First-principles data

PBEsol predicts that CaLa₂MnO₆ (R3̄) has a lattice parameter a of 5.755 Å, a length of lattice vector c of 13.34 Å, a crystallographic density D_x of 6.102 g/cm³ and a mean NN distance of 2.026 Å.
r2SCAN gives Cd₂HgS₃ (I4/mmm) a lattice parameter a of 3.862 Å, a length of lattice vector c of 16.62 Å, a crystallographic density D_x of 6.989 g/cm³ and a mean NN distance of 2.731 Å.
r2SCAN gives InGa3Al2N6 (C222) a lattice parameter a of 4.541 Å, a b lattice parameter of 13.62 Å, a length of lattice vector c of 4.540 Å, a crystallographic density D_x of 5.463 g/cm³ and a mean NN distance of 1.935 Å.
r2SCAN gives Pt₃ZnPbSb (Amm2) a lattice parameter a of 5.528 Å, a b lattice parameter of 11.99 Å, a length of lattice vector c of 7.157 Å, a crystallographic density D_x of 13.72 g/cm³ and a mean NN distance of 2.653 Å.
r2SCAN predicts that Cd₂Pb₃Sn₃S₈ (Pmm2) (+1% [100] uniaxial strain) has a lattice parameter a of 4.127 Å, a b lattice parameter of 11.60 Å, a length of lattice vector c of 8.187 Å, a crystallographic density D_x of 6.184 g/cm³, a mean NN distance of 2.816 Å and a min. Sn–1NN distance of 2.791 Å.
r2SCAN predicts that Pb₄Sn₃Se₂Te₅ (R3m) has a lattice parameter a of 4.499 Å, a length of lattice vector c of 77.17 Å and a crystallographic density D_x of 7.294 g/cm³.
r2SCAN gives Sc₂TaNbO₈ (Pnc2) (under biaxial strain of +1.2% in the (001) plane) a lattice parameter a of 5.088 Å, a b lattice parameter of 4.589 Å, a length of lattice vector c of 12.07 Å, a crystallographic density D_x of 5.793 g/cm³, a mean NN distance of 1.975 Å and a min. Nb–1NN distance of 1.892 Å.
HSE06 gives AlSiO₃ (P3̄1m) (-2% [11̄00] uniaxial strain) a lattice parameter a of 4.643 Å, a length of lattice vector c of 5.615 Å, a crystallographic density D_x of 3.225 g/cm³, a mean NN distance of 1.697 Å, a min. Si–1NN distance of 1.652 Å and a first-shell Si bond distance (max.) of 1.658 Å.
r2SCAN gives Au₂CuSn₄ (C2/m) (at p = 0.5 GPa) a lattice parameter a of 12.75 Å, a b lattice parameter of 4.177 Å, a length of lattice vector c of 7.064 Å, a crystallographic density D_x of 9.882 g/cm³, a mean NN distance of 2.694 Å and a min. Sn–1NN distance of 2.702 Å.
r2SCAN predicts that Sc4ZrS (C2/c) has a lattice parameter a of 15.23 Å, a b lattice parameter of 5.927 Å, a length of lattice vector c of 6.370 Å, a crystallographic density D_x of 3.633 g/cm³, a mean NN distance of 2.622 Å and a conventional unit cell angle β of 105.5 deg.
r2SCAN gives V₁₁Mo (Immm) (-0.75% [010] uniaxial strain) a lattice parameter a of 4.229 Å, a b lattice parameter of 5.946 Å, a length of lattice vector c of 12.79 Å, a crystallographic density D_x of 6.775 g/cm³, a mean NN distance of 2.559 Å and a min. V–1NN distance of 2.536 Å.
r2SCAN+D3(BJ) predicts that 6R-TaSe2 (R3m) (at 3 GPa) has a lattice parameter a of 3.429 Å, a length of lattice vector c of 36.49 Å, a crystallographic density D_x of 9.089 g/cm³, a mean NN distance of 2.575 Å, a min. Se–1NN distance of 2.573 Å and a first-shell Se bond distance (max.) of 2.580 Å. In the lab, TaSe2 (2H, P63/mmc) at ambient pressure shows a density of 8.66 g/cm³. In the lab, TaSe2 (6R, R3m) at ambient pressure shows a = 3.46, c = 37.9 Å (phase reported at Ta excess x 0.03-0.25).
r2SCAN gives Pb₄SnS₃Se₂ (I4/mmm) a lattice parameter a of 4.269 Å, a length of lattice vector c of 30.13 Å, a crystallographic density D_x of 7.268 g/cm³, a mean NN distance of 2.961 Å, a min. Sn–1NN distance of 2.975 Å and a first-shell Sn bond distance (max.) of 3.018 Å.
HSE06 predicts that La2TaNbO8 (C2) (+0.8% biaxial strain in the (100) plane) has a lattice parameter a of 7.294 Å, a b lattice parameter of 11.57 Å, a length of lattice vector c of 5.202 Å, a crystallographic density D_x of 6.771 g/cm³, a mean NN distance of 1.971 Å and a min. O–1NN distance of 1.838 Å.
HSE06 gives PbCdSe2 (P3m1) a lattice parameter a of 4.401 Å, a length of lattice vector c of 24.12 Å, a crystallographic density D_x of 5.880 g/cm³, a mean NN distance of 2.763 Å, a min. Cd–1NN distance of 2.653 Å and a first-shell Cd bond distance (max.) of 2.737 Å.
r2SCAN gives Ti₂AlN (P6₃/mmc) (under biaxial strain of +0.75% in the (112̄0) plane) a lattice parameter a of 2.995 Å, a length of lattice vector c of 13.71 Å, a crystallographic density D_x of 4.285 g/cm³, a mean NN distance of 2.271 Å, a min. Al–1NN distance of 2.838 Å and a first-shell Al bond distance (max.) of 2.995 Å. Measurements on unstrained Ti2AlN (H phase, P63/mmc) find a density of 4.31 g/cm³ (298 K, from X-ray lattice parameters). Measurements on unstrained Ti2AlN (P63/mmc) find a = 2.999, c = 13.65 Å.
r2SCAN predicts that In₃AlN₃As (Pm) has a lattice parameter a of 5.874 Å, a b lattice parameter of 3.669 Å, a length of lattice vector c of 6.279 Å, a crystallographic density D_x of 5.995 g/cm³, a mean NN distance of 2.095 Å and a conventional unit cell angle β of 91.69 deg.
r2SCAN gives BaSr₂Hg₄ (Immm) (under biaxial strain of -1.5% in the (001) plane) a lattice parameter a of 4.247 Å, a b lattice parameter of 4.956 Å, a length of lattice vector c of 21.63 Å, a crystallographic density D_x of 8.132 g/cm³, a mean NN distance of 3.178 Å and a min. Ba–1NN distance of 3.582 Å.
r2SCAN+rVV10 predicts that HfMo₃Se₂Te₆ (P3m1) has a lattice parameter a of 3.570 Å, a length of lattice vector c of 27.79 Å, a crystallographic density D_x of 7.526 g/cm³, a mean NN distance of 2.699 Å, a min. Te–1NN distance of 2.726 Å and a first-shell Te bond distance (max.) of 2.869 Å.
HSE06 gives Li₂CdSiTe₄ (I4̄2m) (-2.25% [001] uniaxial strain) a lattice parameter a of 6.255 Å, a length of lattice vector c of 12.34 Å, a crystallographic density D_x of 4.572 g/cm³, a mean NN distance of 2.610 Å, a min. Li–1NN distance of 2.708 Å and a first-shell Li bond distance (max.) of 2.708 Å.
r2SCAN+rVV10 predicts that GeBiSbTe₄ (Cm) (under biaxial strain of -1.2% in the (100) plane) has a lattice parameter a of 29.18 Å, a b lattice parameter of 4.213 Å, a length of lattice vector c of 7.310 Å, a crystallographic density D_x of 6.778 g/cm³, a mean NN distance of 2.967 Å and a min. Sb–1NN distance of 2.958 Å.
r2SCAN predicts that ZnS (P6₃mc) (-1.2% [112̄0] uniaxial strain) has a lattice parameter a of 3.811 Å, a length of lattice vector c of 43.64 Å, a crystallographic density D_x of 4.162 g/cm³, a mean NN distance of 2.325 Å, a min. S–1NN distance of 2.325 Å and a first-shell S bond distance (max.) of 2.336 Å. Experiment gives unstrained ZnS (wurtzite, P63mc) a density of 4.1 g/cm³ (synthetic).
rev-vdW-DF2 gives Mo₂VTe₆ (C2/m) a lattice parameter a of 17.47 Å, a b lattice parameter of 3.452 Å, a length of lattice vector c of 8.106 Å, a crystallographic density D_x of 7.203 g/cm³, a mean NN distance of 2.709 Å and a conventional unit cell angle β of 108.0 deg.
HSE06+D3 gives Ne (Fm3̄m) (at p = 4.5 GPa) (remark: doubtful: two programs disagree under rVV10) a lattice parameter a of 3.756 Å, a crystallographic density D_x of 2.530 g/cm³, a mean NN distance of 2.656 Å and an average Ne-site bond length (12 nearest neighbors) of 2.656 Å. In experiments on Ne (solid, Fm-3m) at ambient pressure, the density is 1.45 g/cm³.